According to MS2, InScN2 [P3m1] (remark: doubtful: it includes the strain energy of another functional's geometry) has an E_rel (reference: P-3m1 ordering, 50% unlike pairs) of 11.86 meV/atom.

At the LDA level, TiIr [P4/mmm] (uniaxial strain ∥ [110]: +0.8%) shows a V/N of 14.3 Å³/atom. In experiments on unstrained TiIr (P4/mmm), the volume is 15.21 Å³/atom (diffraction).

According to HSE06, UFe4Si4 [I4/m] (remark: not the ground state; doubtful: it includes the strain energy of another functional's geometry) has a ΔEf of 0.11 eV atom⁻¹.

At the PBEsol level, MoMn2Al5 [I4/mmm] (uniaxial strain ∥ [100]: -3%) shows a net magnetization of 0.50 Bohr magnetons per atom.

At the r²SCAN level, Sc6WO12 [R-3] (at 4.5 GPa) shows a hole effective mass (harmonic mean over directions) of 1.195 mₑ.

According to PBEsol, Mg3Ag4Al [I4/mmm] has a V/N of 17.1 Å³/atom.

According to HSE06, BaCaNH [P6_3mc] (+2.4% [0001] uniaxial strain, lateral dimensions fixed) has a calculated VBM–CBM gap of 2.69 eV.

At the MS-B86bl level, LaPt2Sn2 [P4/nmm] shows a calculated VBM–CBM gap of 0.00 eV.